Computed values

Formula, Symmetry, Functional, Shear modulus G [GPa], Elastic modulus (E) [GPa], Poisson's ratio ν, Mass density [g/cc], Bulk modulus of elasticity [GPa], Universal anisotropy, lab value
Ba2RuAuN, P4/mmm, r²SCAN+rVV10, 31.7, 82.6, 0.30, 7.93, 63.5, 3.4, -
IrCaO3, Pnma, r²SCAN, 71.5, 191, 0.34, 8.15, 191, 0.71, "bulk modulus = 198 GPa (single crystal, single-crystal compression to 8 GPa)"
RhCa6Ba2, Fm-3m, r²SCAN, 7.6, 19.5, 0.28, 2.64, 14.7, 1.2, -
C18H10F12I2N2, P-1, r²SCAN+rVV10, 6.0, 15.7, 0.31, 2.40, 11.6, 7.5, -
Ba2GeO4, Pna21, r²SCAN, 31.0, 80.6, 0.30, 5.72, 64.7, 0.55, "Ba2GeO4 (orthorhombic, Pnma): density = 5.71 g/cm³"
Hf5MnCo4, P4/mmm, r²SCAN, 81.5, 208, 0.28, 12.4, 156, 0.08, -
Al4CoPr, Pmma, r²SCAN, 69.4, 168, 0.21, 4.80, 94.8, 0.28, -
TiIn2NiO6, R3, r²SCAN+U, 75.2, 198, 0.31, 6.34, 174, 0.18, -
FeMn4Hf5, P4/mmm, r²SCAN, 59.1, 147, 0.24, 11.5, 91.2, 0.42, -
AuAsTe, Cm, r²SCAN+rVV10, 13.3, 36.0, 0.35, 9.05, 38.9, 8.7, -
Ag5VS4F2, Amm2, r²SCAN, 6.6, 19.2, 0.45, 5.49, 57.7, 4.8, -
Ba8RhAu4, R-3m, r²SCAN, 8.0, 20.8, 0.30, 5.85, 17.5, 0.19, -